Computed values

Task: estimate the r2SCAN result for Ti5Se4 (No. 87).
Answer: density of states N(E) averaged over approximately EF ± 0.2 eV 0.719 states/eV per atom, modulus of rigidity (Hill average) 44.96 GPa, VRH-averaged elastic modulus E 115.7 GPa, c11 131.6 GPa, c12 88.93 GPa and c13 50.46 GPa

Task: estimate the PBEsol result for CoNiAl2 (No. 51).
Answer: density of states N(E) averaged over approximately EF ± 0.2 eV 0.577 states/eV per atom

Q: What does LDA give for Ca5PdCu4 (No. 123)?
A: The density of states N(E) averaged over approximately EF ± 0.2 eV is 0.604 states/eV per atom.

Task: estimate the HSE06+D3(BJ) result for 1T-HfTe2 (uniaxially strained by +1.6% along [11-20]).
Answer: density of states N(E) averaged over approximately EF ± 0.2 eV 0.068 states/eV per atom

Q: What does LDA give for ZrTi2C3 (Immm)?
A: The density of states N(E) averaged over approximately EF ± 0.2 eV is 0.155 states/eV per atom.

Q: What does PBEsol give for Co3Ag3Sn2 (No. 115)?
A: The density of states N(E) averaged over approximately EF ± 0.2 eV is 0.678 states/eV per atom, the spin polarization P close to the Fermi level is -27.02 % and the highest spin magnetic moment among all atomic sites is 0.940 Bohr magnetons.

Task: estimate the optB86b-vdW result for CoNi5 (No. 123) (under biaxial strain of +0.5% in the (001) plane).
Answer: density of states N(E) averaged over approximately EF ± 0.2 eV 1.397 states/eV per atom, spin polarization P close to the Fermi level -76.04 % and highest spin magnetic moment among all atomic sites 1.657 Bohr magnetons

Q: What does r2SCAN give for Pb3SiSe (No. 74) (in the Ba3SiSe lattice)?
A: The density of states N(E) averaged over approximately EF ± 0.2 eV is 0.572 states/eV per atom.

Q: What does rev-vdW-DF2 give for TiSe3 (No. 63)?
A: The density of states N(E) averaged over approximately EF ± 0.2 eV is 0.242 states/eV per atom.

Task: estimate the HSE06 result for CeRu2Sb2 (No. 139).
Answer: density of states N(E) averaged over approximately EF ± 0.2 eV 0.326 states/eV per atom, spin polarization P close to the Fermi level -0.67 % and highest spin magnetic moment among all atomic sites 0.975 Bohr magnetons

Q: What does r2SCAN give for TiIrCuIn (F-43m) (on the lattice of ZrIrCuIn)?
A: The density of states N(E) averaged over approximately EF ± 0.2 eV is 0.843 states/eV per atom and the average band velocity magnitude at EF is 2.990 10⁵ m/s.

Q: What does PBEsol give for Nb4PbC2 (No. 166)?
A: The density of states N(E) averaged over approximately EF ± 0.2 eV is 0.644 states/eV per atom.

Q: What does optB88-vdW give for HfRh (No. 123) (in the TaRh lattice)?
A: The density of states N(E) averaged over approximately EF ± 0.2 eV is 0.889 states/eV per atom and the average band velocity magnitude at EF is 5.856 10⁵ m/s.

Q: What does TASK give for Y6PdIn2 (P-62m) (+1.2% shear strain between [1-100] and [11-20])?
A: The density of states N(E) averaged over approximately EF ± 0.2 eV is 1.086 states/eV per atom.

Task: estimate the LAK result for Ru9Pt (No. 187).
Answer: density of states N(E) averaged over approximately EF ± 0.2 eV 0.852 states/eV per atom

Experiment gives Ir (Fm-3m) a shear modulus of 210 GPa (fcc), a Young's modulus of 528 GPa, a C11 of 580 GPa (single crystal, 300 K) and a C12 of 249 GPa (fcc).
Q: What does PBEsol give for fcc Ir (Fm-3m)?
A: The density of states N(E) averaged over approximately EF ± 0.2 eV is 0.899 states/eV per atom, the average band velocity magnitude at EF is 8.054 10⁵ m/s, the modulus of rigidity (Hill average) is 243.7 GPa, the VRH-averaged elastic modulus E is 604.5 GPa, the c11 is 643.0 GPa and the c12 is 260.2 GPa.

Task: estimate the HSE06+D3(BJ) result for Ga2As2Se3Te3 (P2/m) (on the lattice of Ga2Sb2Se3Te3).
Answer: density of states N(E) averaged over approximately EF ± 0.2 eV 0.242 states/eV per atom

Task: estimate the r2SCAN result for YInOTe2 (P4/nmm).
Answer: density of states N(E) averaged over approximately EF ± 0.2 eV 0.374 states/eV per atom, modulus of rigidity (Hill average) 17.27 GPa, VRH-averaged elastic modulus E 45.11 GPa, c11 88.23 GPa, c12 67.40 GPa and c13 15.48 GPa

Q: What does vdW-DF give for Cu5Zn2Ga (No. 139)?
A: The density of states N(E) averaged over approximately EF ± 0.2 eV is 0.272 states/eV per atom.

Q: What does PBEsol+SOC give for MgTaCo6 (No. 123)?
A: The density of states N(E) averaged over approximately EF ± 0.2 eV is 1.284 states/eV per atom, the highest spin magnetic moment among all atomic sites is 1.577 Bohr magnetons and the maximum absolute site-resolved orbital moment m_orb is 0.131 Bohr magnetons.

Experimentally, NpSe (Fm-3m) has an ordered moment of 1.3 μB (for Np).
Q: What does LDA give for NaCl-type NpSe?
A: The density of states N(E) averaged over approximately EF ± 0.2 eV is 3.645 states/eV per atom, the average band velocity magnitude at EF is 0.980 10⁵ m/s, the spin polarization P close to the Fermi level is 81.10 % and the highest spin magnetic moment among all atomic sites is 3.653 Bohr magnetons.

Task: estimate the LAK result for Sr2ScCuO6 (No. 225).
Answer: density of states N(E) averaged over approximately EF ± 0.2 eV 0.362 states/eV per atom

Task: estimate the LDA result for CdMn3Se2Te2 (No. 160) (remark: not the ground state).
Answer: density of states N(E) averaged over approximately EF ± 0.2 eV 0.437 states/eV per atom, spin polarization P close to the Fermi level -82.56 % and highest spin magnetic moment among all atomic sites 4.559 Bohr magnetons

Q: What does r2SCAN give for Al4GaN4As (No. 119) (uniaxially strained by +3% along [001])?
A: The density of states N(E) averaged over approximately EF ± 0.2 eV is 0.106 states/eV per atom, the elastic strain energy is 4.892 meV/atom and the longitudinal stress in uniaxial tension (+) or compression (−) is 4.219 GPa.

Task: estimate the WC result for MgAg2Cd (No. 123).
Answer: density of states N(E) averaged over approximately EF ± 0.2 eV 0.275 states/eV per atom

Task: estimate the r2SCAN result for W2Ni (No. 140).
Answer: density of states N(E) averaged over approximately EF ± 0.2 eV 0.975 states/eV per atom

Q: What does r2SCAN give for W2B3 (No. 44) (under biaxial strain of +1% in the (100) plane)?
A: The density of states N(E) averaged over approximately EF ± 0.2 eV is 0.257 states/eV per atom, the elastic strain energy is 4.086 meV/atom and the average in-plane normal stress (+ tensile, − compressive) is 6.751 GPa.

Q: What does r2SCAN give for Hf6Bi2As (No. 189)?
A: The density of states N(E) averaged over approximately EF ± 0.2 eV is 0.636 states/eV per atom, the modulus of rigidity (Hill average) is 46.22 GPa, the VRH-averaged elastic modulus E is 122.5 GPa, the c11 is 171.3 GPa, the c12 is 100.2 GPa and the c13 is 85.85 GPa.

Task: estimate the PBEsol result for PdS (No. 194).
Answer: density of states N(E) averaged over approximately EF ± 0.2 eV 0.499 states/eV per atom

Q: What does r2SCAN+SOC give for Hf3Ga2 (P4/mbm)?
A: The density of states N(E) averaged over approximately EF ± 0.2 eV is 1.000 states/eV per atom.

Q: What does SCAN+rVV10 give for Ti2ZrSiGe5 (No. 5)?
A: The density of states N(E) averaged over approximately EF ± 0.2 eV is 0.421 states/eV per atom.

Q: What does OFR2 give for Rh4CuAl3 (No. 47) (P = 1.5 GPa)?
A: The density of states N(E) averaged over approximately EF ± 0.2 eV is 0.424 states/eV per atom.